DFT results

Crystal & Space group & Method & Result & lab value \\
\hline
triclinic In$_{7}$SiCAs$_{7}$S$_{32}$ & P1, triclinic & HSE06 & calculated band gap 2.46 eV & - \\
monoclinic Al$_{3}$Fe$_{2}$(112) & C2/m, monoclinic & r2SCAN & surface energy 1.47 J/m2 & - \\
hexagonal Re$_{5}$WSc$_{3}$(10$\bar{1}$1) & P6$_{3}$/mcm, hexagonal & r2SCAN & surface energy 2.95 J/m2 & - \\
monoclinic ZnAg$_{2}$SiO$_{4}$ & Pc, monoclinic & r2SCAN & volume 13.0 Å³/atom & volume 12.98 Å³/atom (diffraction) \\
rhombohedral InCsO$_{2}$(10$\bar{1}$4) & R$\bar{3}$m, rhombohedral & r2SCAN & surface energy 0.22 J/m2 & - \\
Y7Cu16Sc8AlTe32 & C2/m & HSEsol & formation energy -0.98 eV/atom & - \\
Li3Sb4O12 & P-1 & r2SCAN+rVV10 & shear modulus 41 GPa; Young's modulus 107 GPa & - \\
La5Nd3O12 & I212121 & HSE06 & volume 17.9 Å³/atom & - \\
Ni2Zn14Si17P31 & P2 & r2SCAN & formation energy -0.36 eV/atom & - \\
K2Co3Ga13 & Pmma & r2SCAN+rVV10 & calculated band gap 0.00 eV & - \\
trigonal B$_{2}$AsP & P3m1, trigonal & r2SCAN+rVV10 & density 4.20 g/cm³; energy above competing phases 39 meV/atom; cohesive energy 5.08 eV/atom & - \\
tetragonal LiNaO & P4/nmm, tetragonal & r2SCAN & bulk modulus 70 GPa & - \\